Simulation summary

Compound	Symmetry	System	Functional	Remark	Calculated bandgap energy [eV]	experimental value
Nb$_{2}$O$_{5}$ (niobium pentoxide)	Cmmm	-2.4% uniaxial deformation along [100]	revPBE	-	1.6	unstrained Nb2O5 (U3O8 type): band gap 3.3 eV
YAlN$_{2}$	P$\bar{4}$m2	keeping the YGaN$_{2}$ lattice	DFT-r2SCAN	-	1.2	-
GeBiSb$_{3}$Te$_{7}$	P3m1	-	DFT-HSE06	doubtful: the step to a band edge, which was taken from another method's bands, may not hold here	0.4	-
Li4TaBiNb2O12	R3	+1.5% uniaxial strain along [0001]	r²SCAN+D3(BJ)	-	2.4	-
MgCdCr$_{4}$Se$_{8}$	F$\bar{4}$3m	ferromagnetically ordered	DFT-PBE	-	0.7	-
LaBi$_{2}$FeO$_{6}$	R3	-	DFT-PBEsol	-	1.2	-
Nb$_{2}$Zr$_{2}$TiN$_{5}$	R$\bar{3}$m	-	SCAN	-	0.0	-
GaZnInO4	R3m	at 7.5 GPa	DFT-HSE06	-	3.2	GaZnInO4 (R-3m) at ambient pressure: band gap 3.27 eV (powder, optical gap)
Zn2STe	P3m1	-	PBEsol0	-	1.6	ZnS0.5Te0.5 (alloy): band gap 2.36 eV
Mg$_{2}$AsI	R3m	-	DFT-PBE	-	0.8	-
HfO2	P42/nmc	-	DFT-PBEsol	-	4.6	HfO2 (phase not stated): band gap 5.8 eV (approximate value)
PbSi$_{2}$C$_{3}$	Imm2	-	PBE0@PBE	-	2.2	-